GaHg2CuSe4 in I-4 was studied in HSE06, where its computed smallest direct gap equals 0.498 eV and its hole mass (harmonic mean over directions) equals 0.144 m_e. pyroxene-type GaBiO3 (-1.2% uniaxial strain parallel to [001]) was studied in r²SCAN, where its computed band gap equals 2.4 eV. Within r²SCAN, Ga2ZnZr in P4/mmm (under 1.5 GPa pressure) is found to have a computed band gap of 0.0 eV. NiTa3 in Pm-3n (at the lattice parameters of V3Ni) was studied in MS-B86bl, where its density of states within about 0.2 eV of the Fermi level equals 0.794 states/eV per atom and its largest spin moment on one atom equals 0.000 μB. A15 PtV3 in Pm-3n (+2.4% biaxial (001) strain at constant perpendicular cell length) was studied in HSE06, where its lowest optical phonon at the zone centre (negative if imaginary) equals 105.6 cm⁻¹. Within GGA-PBEsol, WNbTa4 in C2/m is found to have a density of states within about 0.2 eV of the Fermi level of 1.120 states/eV per atom. Ga2InBSb4 in Pm ((001) in-plane biaxial strain of +2%) was studied in r²SCAN, where its energy relative to the unstrained cell equals 7.780 meV/atom and its mean in-plane stress, positive in tension equals 2.191 GPa. VCa5O6 in C2/m (-1% uniaxial strain parallel to [010]) was studied in r²SCAN (remark: not the ground state; without LO-TO splitting), where its top optical phonon equals 495 cm-1. Within vdW-DF3-opt2, Zn3Ge in Pm-3m is found to have a lowest optical phonon at the zone centre (negative if imaginary) of 71.34 cm⁻¹. Within PET-OMat-S (machine-learned potential), InFeMn2 in F-43m (remark: not the ground state) is found to have a volume of 14 Å³/atom. Within ωB97X, AgGaGeSe4 in I-4 is found to have a computed smallest direct gap of 6.507 eV. Measurements on Ag0.5Ga0.5Ge0.5Se2 (alloy, I-42d) find a band gap of 2.01 eV (UV-Vis diffuse reflectance). Within PET-MAD-S 1.6 (machine-learned potential), BaCaF4 in Cmcm is found to have a lowest optical phonon at the zone centre (negative if imaginary) of -63.97 cm⁻¹. Within r²SCAN+rVV10+SOC, Ti3Pt2PdCu2Al in Amm2 is found to have a density of states within about 0.2 eV of the Fermi level of 0.854 states/eV per atom. InRh2Cd in Fm-3m was studied in LDA, where its density of states within about 0.2 eV of the Fermi level equals 0.348 states/eV per atom and its mean Fermi velocity equals 6.117 10⁵ m/s. Sn2Ir2Cd in P-3m1 was studied in MACE-MPA-0 (machine-learned potential) (remark: without LO-TO splitting), where its top optical phonon equals 176 cm-1. Al3Ag2La in P6/mmm was studied in r²SCAN, where its energy of formation equals -0.4 eV/atom. Within r²SCAN+rVV10, InP in P63/mmc (at 2 GPa) is found to have a density of states within about 0.2 eV of the Fermi level of 0.303 states/eV per atom and a mean Fermi velocity of 6.168 10⁵ m/s. CdPdMgBa in Cm was studied in r²SCAN+SOC, where its computed band gap equals 0.0 eV. VZrSi in P4/nmm was studied in LDA, where its lowest optical phonon at the zone centre (negative if imaginary) equals 149.5 cm⁻¹. Within HSE06, zinc-blende SiGe (shear strain of +2.4% between the [001] and [110] directions) is found to have a computed band gap of 1.0 eV. As measured, Si0.5Ge0.5 (alloy, amorphous) has an optical gap of 1.45 eV (film, hydrogenated a-Si,Ge:H, about 50 at.% Ge, glow discharge, Tauc plot). Within MS2, SnTi2SSe5 in P3m1 (at the lattice parameters of Hf2SnSSe5) is found to have a computed smallest direct gap of 0.444 eV. Within GGA-PBEsol, SrBa2As2 in P-3m1 is found to have a lowest optical phonon at the zone centre (negative if imaginary) of 70.01 cm⁻¹, a mean lattice thermal conductivity at 300 K of 0.982 W/(m K), a lattice thermal conductivity across the c axis at 300 K of 0.973 W/(m K), a lattice thermal conductivity along the c axis at 300 K of 1.001 W/(m K) and a mean lattice thermal conductivity at 300 K with a single isotope of each element of 0.983 W/(m K). BiAsO4 in I41/a was studied in WC, where its computed smallest direct gap equals 2.853 eV. Within GGA-PBEsol, NaRb2TlBr6 in R-3 (remark: doubtful) is found to have a hole mass (harmonic mean over directions) of 1.555 m_e.